DFT results

DFT-PBEsol predicts that A7 Sb ((0001) biaxial strain, ε = -2%) has a lattice constant a of 4.240 Å, a lattice constant c of 11.30 Å, a density of 6.898 g/cm³, a mean distance to the nearest neighbour of 2.916 Å, a shortest distance from Sb to its first shell of neighbours of 2.916 Å and a longest distance from Sb to its first shell of neighbours of 3.279 Å. Experiment gives unstrained Sb (A7, R-3m) a density of 6.62 g/cm³. Experiment gives unstrained Sb (arsenic structure, R-3m) a = 4.31, c = 11.279 Å (299 K, X-ray diffraction).
DFT-r2SCAN predicts that delta-NW (P6̄m2) has a bulk modulus of 416 GPa. Experiment gives it a bulk modulus of 383 GPa.
DFT-PBE predicts that CCdSSi (P3m1) (ε_[0001] = -0.5%, uniaxial) (remark: without LO-TO splitting) has a top optical phonon of 615 cm⁻¹.
rVV10 gives SSe₃TaW (P3m1) ((112̄0) biaxial strain, ε = -3.6%) a volume of 20.1 Å³ per atom.
DFT-PBEsol predicts that GeSi3O8 (C2) (at 16 GPa) (remark: without LO-TO splitting) has a top optical phonon of 1107 cm⁻¹.
DFT-PBE predicts that InLiOTe (Pmm2) ((001) biaxial strain, ε = -0.75%) has a volume of 22.0 Å³ per atom.
GFN1-xTB (tight binding) gives PbGe15 (P3m1) a volume of 25.2 Å³ per atom.
DFT-PBEsol gives Pt3Al4 (C2/m) a mean distance from the Pt site to its 12 nearest neighbours of 2.758 Å.
PET-OMAD-S (machine-learned potential) predicts that the hafnium nickel silicide HfNi₂Si₂ (I4/mmm) ((001) biaxial strain, ε = -1.2%) has a volume of 13.1 Å³ per atom.
PBEsol0 gives Na2Au2TeSe (P4mm) (at 0.5 GPa) (remark: doubtful: the k-mesh, or the interpolation on it, may be too coarse) a calculated band gap of 0.68 eV.
RPBE predicts that ordered Ta₀.₆Nb₀.₄C (R3̄m) (remark: doubtful: it includes the strain energy of another functional's geometry) has an energy of formation of -0.65 eV per atom.
DFT (LDA) predicts that GeSiW (Cmcm) (ε_[100] = +0.8%, uniaxial) has a lattice constant a of 4.624 Å, a lattice constant b of 7.953 Å, a lattice constant c of 4.580 Å, a density of 11.22 g/cm³, a mean distance to the nearest neighbour of 2.613 Å and a shortest distance from W to its first shell of neighbours of 2.617 Å.
DFT (LDA) predicts that CdSn3O4 (P4mm) has a volume of 16.8 Å³ per atom.
r2SCAN+rVV10 predicts that the tin silicide SnSi₂ (P3̄m1) (same cell size and shape as GeSi₂) (remark: doubtful: the gap is so narrow that the bands may be crossed or inverted) has a calculated smallest direct gap of 0.435 eV.
r2SCAN+rVV10 predicts that PdCo intermetallic (R3̄m) has a net moment of 1.14 μB per atom. Experimentally, PdCo (alloy, Fm-3m) has a saturation moment per atom of 1.165 μB (magnetic induction).
PET-OMAD-S (machine-learned potential) gives La3GeI5 (P-1) (remark: without LO-TO splitting) a top optical phonon of 325 cm⁻¹.
PET-MAD-S 1.6+D3(BJ) (machine-learned potential) predicts that ordered Ga₀.₇₅Al₀.₂₅Sb₀.₂₅P₀.₂₅As₀.₅ (Pm) ((001) biaxial strain, ε = +0.75%) has an energy relative to the unstrained cell of 1.136 meV/atom and a mean in-plane stress, positive in tension of 1.045 GPa.
optB88-vdW predicts that AsClTi (P3m1) ((0001) biaxial strain, ε = +3%) has an energy relative to the unstrained cell of 13.46 meV/atom and a mean in-plane stress, positive in tension of 3.115 GPa.
MACE-MPA-0 (machine-learned potential) gives Ge₂InO₆Ta (P4/mmm) a lowest optical phonon at the zone centre (negative if imaginary) of -292.4 cm⁻¹.
PW91 predicts that AgNiAsCl (R3m) (+1.5% biaxial strain in the (0001) plane) has a density of states within about 0.2 eV of the Fermi level of 0.690 states/eV per atom and a mean Fermi velocity of 2.693 10⁵ m/s.
DFT-PBEsol predicts that Al₂CoCu intermetallic (P4/mmm) (ε_[110] = +0.8%, uniaxial) has a lowest optical phonon at the zone centre (negative if imaginary) of 154.7 cm⁻¹.
PBE+D3 gives 2H-S₂Sn a volume of 23.4 Å³ per atom.
DFT-PBE gives hexagonal Ni2In (P63/mmc) (at 2 GPa) a lattice constant a of 4.291 Å, a lattice constant c of 5.222 Å, a density of 9.261 g/cm³, a mean distance to the nearest neighbour of 2.522 Å, a shortest distance from In to its first shell of neighbours of 2.478 Å and a longest distance from In to its first shell of neighbours of 2.800 Å. When Ni2In (P63/mmc) at ambient pressure is measured, a = 4.189, c = 5.123 Å (diffraction).
DFT-PBE gives CHf₂N (R3̄m) ((0001) biaxial strain, ε = -2%) a density of states within about 0.2 eV of the Fermi level of 0.218 states/eV per atom and a mean Fermi velocity of 9.158 10⁵ m/s.